lithium oxide (Li2O) (Pn-3m, cubic) (at 2 gigapascals) was studied in PET-OMat-S (machine-learned potential) (remark: without LO-TO splitting), where its highest zone-center phonon equals 772 cm-1. As measured, Li2O (antifluorite, Fm-3m) at ambient pressure has a highest zone-centre phonon of 520 cm⁻¹ (powder, Raman spectroscopy).

A sheet of NbSe2 was studied in DFT (PBEsol) (remark: without LO-TO splitting), where its highest zone-center phonon equals 295 cm-1.

LiBS2 (R3m, rhombohedral) (at 4 gigapascals) was studied in PW91, where its computed smallest direct gap equals 1.334 eV.

Within optB86b-vdW, GeInSb3S7 (P3m1, trigonal) is found to have an electron effective mass of 0.24 m_e.